r2SCAN gives VFe3Si2 in P-3m1, no. 164 a bulk modulus of 239 GPa.
r2SCAN+rVV10 predicts that Ba3WN4 in Pbca, no. 61 has a bulk modulus of 56 GPa.
r2SCAN gives KPd2 in Fd-3m, no. 227 a bulk modulus of 73 GPa.
r2SCAN gives LaGe in Cmcm a bulk modulus of 65 GPa.
r2SCAN predicts that Hf5Ru3 in P4/mmm has a bulk modulus of 171 GPa.
r2SCAN+rVV10 predicts that fct CoPt has a bulk modulus of 240 GPa.
r2SCAN+D4 predicts that ZrSiTe in P4/nmm, no. 129 has a bulk modulus of 49 GPa. When ZrSiTe (P4/nmm) is measured, the bulk modulus is 40.9 GPa (single crystal, high-pressure single-crystal X-ray diffraction).
r2SCAN+rVV10 predicts that Bi3SbS6 in P21/m, no. 11 has a bulk modulus of 36 GPa.
r2SCAN predicts that CaPt5As in P4/mmm has a bulk modulus of 177 GPa.
r2SCAN+rVV10 gives K2Pt2Sn in Immm a bulk modulus of 54 GPa.
r2SCAN gives LiSi3P3 in Pmc21, no. 26 a bulk modulus of 35 GPa.
r2SCAN gives La3Mg2Ag3In in Amm2, no. 38 a bulk modulus of 51 GPa.
r2SCAN+rVV10 predicts that Cd2Si2BiP3 in C2, no. 5 has a bulk modulus of 70 GPa.
r2SCAN predicts that Sc2ZrAg2Cd in P4/mmm, no. 123 has a bulk modulus of 89 GPa.
PBEsol predicts that Ti3C2N in Immm has a bulk modulus of 281 GPa.
r2SCAN gives GdCuIn in P-62m a bulk modulus of 80 GPa.
r2SCAN+rVV10 gives BaInAlSe4 in P4/nbm a bulk modulus of 31 GPa.
r2SCAN+rVV10 gives BaMg4Ge3 in P4/mmm, no. 123 a bulk modulus of 53 GPa.
r2SCAN+rVV10 predicts that GdBi3 in P63/mmc, no. 194 has a bulk modulus of 57 GPa.
r2SCAN predicts that NaLiCdO2 in C2/m, no. 12 has a bulk modulus of 74 GPa.
r2SCAN predicts that Bi3Cd5O12 in P-62m, no. 189 has a bulk modulus of 119 GPa.
r2SCAN gives c-TiS2 a bulk modulus of 54 GPa. Experiment gives TiS2 (P-3m1) a bulk modulus of 45.9 GPa (by x-ray diffraction under pressure).
r2SCAN+rVV10 gives CuCd4Zn3Sn8Sb16 in I-4, no. 82 a bulk modulus of 48 GPa.
r2SCAN gives UTi4N4 in I4/m, no. 87 a bulk modulus of 208 GPa.
r2SCAN predicts that LaHfN2 in R-3m, no. 166 has a bulk modulus of 195 GPa.
r2SCAN predicts that Sc3Rh4Ga in R-3m, no. 166 has a bulk modulus of 163 GPa.
r2SCAN gives GdIn in P4/mmm, no. 123 a bulk modulus of 58 GPa.
r2SCAN predicts that Y12MgCo5 in Immm, no. 71 has a bulk modulus of 51 GPa.
r2SCAN+rVV10 gives Pb31VSe32 in I4/mmm, no. 139 a bulk modulus of 54 GPa.
r2SCAN predicts that HfNi2ZnAl4 in I4/mmm, no. 139 has a bulk modulus of 133 GPa.
r2SCAN+rVV10 gives BaCuTe2 in P4/nmm, no. 129 a bulk modulus of 41 GPa.
r2SCAN+U gives CaV2O4 in Fddd, no. 70 a bulk modulus of 114 GPa.